In2Te5 (diindium pentatelluride) in Cmc2_1, orthorhombic by r²SCAN+D3(BJ) => ΔEf -0.31 eV per atom; vs experiment: In2Te5 (phase not stated): formation enthalpy = -175.3 kJ/mol (298.15 K)
Pd6Ga6Al2Cd in R-3, rhombohedral by PBEsol => ΔEf -0.57 eV per atom
Bf-titanium monoboride by r2SCAN => average volume per atom 10.6 Å³/atom; vs experiment: TiB (Pnma): volume = 10.67 Å³/atom (diffraction)
Pb6TeSe3Br4 in P1, triclinic by LDA => mh* (harmonic average over directions) 0.439 m_e
MgHgS2 in Pna21, (010) surface, 12.2 Å film by PBEsol => valence band maximum below the vacuum level 6.13 eV
SrLaAgSe3 in C2/m, Y substituting for La, 1 in 6 by r2SCAN => substitution energy 0.19 eV
ZrCoGe (0 0 1) surface in P4/nmm, tetragonal, 19.2 Å film by TM => calculated energy gap 0.00 eV
Na2CaSnBr6 in R3, rhombohedral, neutral H interstitial, 30-atom cell by SCAN+rVV10 => M_tot per cell 1 μB, largest atomic spin magnetic moment 0.282 μB
KNi2TeSe in Cmcm, orthorhombic by MS1 (remark: doubtful: it includes the strain energy of another functional's geometry) => energy of mixing ΔE_mix (reference states: KNi2Te2 and KNi2Se2, both in space group I4/mmm) -10.07 meV atom⁻¹
Cu2CdSiS4 in Pmn2_1, orthorhombic, vanadium dopant on a Si site, 1 in 4 by r2SCAN => a-axis length 7.629 angstrom, unit-cell parameter b 6.463 angstrom, lattice constant c 6.259 angstrom, average bond length at the dopant site (4 nearest neighbors) 2.240 angstrom, atomic volume change ΔΩ/Ω0 0.919 %
Cd2ZnSSe2 in Pm, monoclinic, Te dopant on a Se site (site 3 of 4), 1 in 8 by HSE06 => calculated largest gap near EF 1.553 eV, calculated E_LUMO − E_HOMO 1.553 eV
CsAlSe2 in Ama2 by HSE06 => ΔEf -1.33 eV per atom
melilite-type Ba2MgGe2O7 by TASK => calculated largest gap near EF 5.990 eV, calculated E_LUMO − E_HOMO 5.990 eV
ordered Mg0.875Zn0.125O in Cm, monoclinic, neutral Mg-site vacancy (site 6 of 7), 32-atom cell, from the pure elements by LDA (remark: doubtful: it includes the strain energy of another functional's geometry) => E_form 8.90 eV
MgBi2O6 in P4_2/mnm, tetragonal, Ag dopant on a Bi site, 1 in 8 by HSE06 => substitution energy 6.23 eV
CuSO4 (copper sulphate) in Pnma, orthorhombic, neutral Cu-site vacancy, 48-atom cell by PBEsol (remark: not the ground state; doubtful: the moment doesn't fit the electron count, so bands are partly filled on this k-mesh) => density of states N(E) averaged over approximately EF ± 0.4 eV 0.343 states/eV per atom, DOS spin polarization near EF -19.89 %, M_tot per cell 6.443 μB, largest atomic spin magnetic moment 0.699 μB
MgV2O4 in Imma, orthorhombic, Ag dopant on a Mg site, 1 in 4 by BEEF-vdW => density of states N(E) averaged over approximately EF ± 0.4 eV 0.425 states/eV per atom, DOS spin polarization near EF 97.80 %, M_tot per cell 15 μB, largest atomic spin magnetic moment 2.033 μB
InGaZnO4 (IGZO) in R3m, rhombohedral, Li dopant on a Ga site, 1 in 7 by r²SCAN+rVV10 => M_tot per cell 2 μB, largest atomic spin magnetic moment 0.250 μB
VSn3S8 in R-3m, rhombohedral, Te dopant on a S site (next to 3 Sn), 1 in 16 by HSE06 (remark: doubtful) => M_tot per cell 1.995 μB, largest atomic spin magnetic moment 1.716 μB
HfAuAl in P31m, trigonal, neutral He interstitial, 27-atom cell, from the pure elements by r²SCAN+SOC (remark: doubtful: it includes the strain energy of another functional's geometry) => E_form 2.74 eV
BaRh6Ge4 in P-6m2, hexagonal, neutral N interstitial, 33-atom cell, from the pure elements by SOGGA (remark: doubtful: it includes the strain energy of another functional's geometry) => E_form 1.63 eV
TaTcIrAl in F-43m, (110) surface, 10.9 Å film by HSE12s => density of states N(E) averaged over approximately EF ± 0.2 eV 0.317 states/eV per atom
LiNbO2 in P63/mmc, Ir substituting for Li, 25% Ir by revTPSS => M_tot per cell 1.943 μB
UBi2 (uranium dibismuthide) in P4/nmm, tetragonal, Mg dopant on a Bi site (5-fold site), 6.25% Mg by PBEsol (remark: not the ground state) => a-axis length 4.437 angstrom, lattice constant c 8.724 angstrom, average bond length at the dopant site (5 nearest neighbors) 3.299 angstrom, atomic volume change ΔΩ/Ω0 0.402 %
MnFeAl in P4/nmm by N12 => average volume per atom 11.3 Å³/atom
Co6BSn2 (1 1 1) surface in Fm-3m, cubic, 12.9 Å film by PBEsol => density of states N(E) averaged over approximately EF ± 0.2 eV 1.191 states/eV per atom, DOS spin polarization near EF -48.29 %, largest atomic spin magnetic moment 0.866 μB
BaLaZn2Si2 in P-3m1, trigonal by r²SCAN+SOC => average volume per atom 24.6 Å³/atom
FePdP in P4/nmm, tetragonal by rev-vdW-DF2 => density of states N(E) averaged over approximately EF ± 0.4 eV 0.966 states/eV per atom
MgAg2SnSe4 in I-42m, tetragonal by SevenNet-l3i5 (machine-learned potential) => bulk modulus K 44 GPa
BaCuBi in P-6m2, hexagonal, Cd dopant on a Cu site, 1 in 8 by r2SCAN => a-axis length 4.718 angstrom, lattice constant c 4.925 angstrom, average bond length at the dopant site (3 nearest neighbors) 2.876 angstrom, atomic volume change ΔΩ/Ω0 2.308 %
In2MnTeO8 (0 1 0) surface in Cmmm, orthorhombic, 10.4 Å film by PET-OMat-S (machine-learned potential) => surface energy γ 0.39 J m⁻²
MgSc5Se6 in C2/m, monoclinic, neutral native Se interstitial, 36-atom cell, from the pure elements by MACE-MPA-0 (machine-learned potential) => E_form 2.28 eV